Calculated properties

Crystal  Symmetry  System  Functional  Remark  Result  experiment
Al₂N₅Sc₃  C2/m  neutral N vacancy (site 1 of 3), supercell size: 30 atoms, reference: pure elements  DFT-PBE  doubtful: it includes the strain energy of another functional's geometry  defect formation energy 3.87 eV  -
Ge₄NbSi₂Ta₂  C222  -  DFT-PBE  -  density of states within about 0.2 eV of the Fermi level 0.397 states/eV per atom  -
BiBr₆Sb  C2  atomically thin sheet, 2 ML  vdW-DF-cx  -  cleavage energy 0.21 J/m2  -
CSi3  P3m1  -  DFT-r2SCAN  -  energy of formation 0.28 eV/atom  -
Ge₂NiPd₂Ru  P4̄m2  -  DFT-PBEsol  -  lowest optical phonon at the zone centre (negative if imaginary) 81.77 cm⁻¹  -
Au₄In₂Rb  I4/mcm  -  DFT-PBEsol  -  lattice constant a 8.834 Å; lattice constant c 8.263 Å; density 11.36 g/cm³; mean distance to the nearest neighbour 2.844 Å; shortest distance between two atoms 2.737 Å  a = 8.835, c = 8.274 Å (293 K, diffraction)
W4TaMo3  Pm  -  DFT-PBE  -  density of states within about 0.4 eV of the Fermi level 0.543 states/eV per atom; energy of mixing from WMo and WTa in the Ama2 structure -23.80 meV/atom  -
D03 GeMn₃(110) surface  -  8.0 Å thin film  DFT-PBEsol  -  density of states within about 0.2 eV of the Fermi level 1.054 states/eV per atom; spin polarisation near the Fermi level 7.66 %; largest spin moment on one atom 2.086 μB  -
Sr2HfTiO6  I4/m  (100) surface, 11.2 Å film  DFT-PBEsol  -  mean distance to the nearest neighbour 2.046 Å; distance between the film's outermost nuclei 10.41 Å; shortest distance between two atoms 1.764 Å  -
NaCl-type lithium iodide(110) surface  -  17.0 Å thin film  DFT-PBE  -  mean distance to the nearest neighbour 2.847 Å; distance between the film's outermost nuclei 15.20 Å; shortest distance between two atoms 2.744 Å  -
Pb₂SSe  R3̄m  neutral S vacancy, 28-atom supercell  DFT-HSE06  -  calculated widest gap near the Fermi level 0.760 eV; calculated gap between filled and empty levels 0.760 eV  undoped PbS0.5Se0.5 (alloy, Fm-3m): band gap 0.33 eV (300 K)
LuO₈ScTa₂  P2  neutral Sc-on-Ta antisite defect (site 2 of 2), supercell size: 24 atoms, reference: pure elements  DFT-r2SCAN  doubtful: it includes the strain energy of another functional's geometry  defect formation energy 4.91 eV  -
CN₃Zr₄  C2/m  substitutional S impurity at the N site (site 2 of 2), doped with 16.7% sulfur  DFT (LDA)  doubtful: the average over energy may be far from the value at the Fermi level itself, and can even change the other way  density of states within about 0.4 eV of the Fermi level 0.290 states/eV per atom  -
Ag2Au  C2/c  -  LAK  doubtful: it includes the strain energy of another functional's geometry  energy of formation -0.02 eV/atom  -
antifluorite Mg2Sn  Fm-3m  -  DFT-r2SCAN  -  energy of formation -0.24 eV/atom  formation enthalpy -18.3 kcal/mol (298 K)
Ag₂Cl₆Re  R3̄  -  DFT-r2SCAN  doubtful: it includes the strain energy of another functional's geometry  energy of formation -0.75 eV/atom  -
MoSi₆VW(100) surface  Fmm2  4.5 Å thin film  r2SCAN+SOC  doubtful: it includes the strain energy of another functional's geometry  surface energy 2.19 J/m2  -
Al₄As₂PSb  Pmm2  -  DFT-PBEsol  -  lattice constant a 4.061 Å; lattice constant b 8.142 Å; lattice constant c 5.732 Å  -
Li₄NbO₁₂Ta₃  R3  -  SevenNet-l3i5+D3(BJ) (machine-learned potential)  -  energy of formation -2.69 eV/atom  -
SnTe₄Zr  -  neutral Te vacancy (next to 2 Sn and 1 Zr) in a sheet, 36-atom supercell  DFT-PBEsol  -  work function 5.17 eV  -
Fe7Co  Im-3m  Zn substituting for Fe (next to 8 Fe), 14.3% Zn  DFT-PBEsol  doubtful  density of states within about 0.4 eV of the Fermi level 0.662 states/eV per atom; net spin moment of the cell 16.48 μB  -
B3 beryllium telluride(110) surface  -  9.9 Å thin film  DFT-PBE  -  calculated smallest direct gap 2.254 eV  bulk BeTe (F-43m): smallest direct gap 4.2 eV
Ga₃InP₄  Cm  -  WC  -  mean electron mass 0.10 m_e  -
GeS₃SeSn  C2/m  substitutional Cl impurity at the S site (next to 1 Ge and 2 Sn), substituted fraction x = 1/12  DFT (LDA)  -  substitution energy -1.09 eV  -